{"compound": "Al5BN6", "space_group": "P3m1, trigonal", "system": "at 5 GPa", "method": "MACE-MPA-0 (machine-learned potential)", "volume [Å³/atom]": 10}
{"compound": "ordered Zr0.8Ti0.2N", "space_group": "R-3m, rhombohedral", "method": "PET-OMat-S (machine-learned potential)", "volume [Å³/atom]": 12}
{"compound": "mitrofanovite Pt3Te4", "system": "(0001) plane strained biaxially by +1.6%", "method": "DFT-LDA", "volume [Å³/atom]": 23, "experimental value": "unstrained Pt3Te4 (R-3m): volume = 23.21 Å³/atom (diffraction)"}
{"compound": "ZrHfSi2O8", "space_group": "Immm, orthorhombic", "method": "r²SCAN", "volume [Å³/atom]": 10}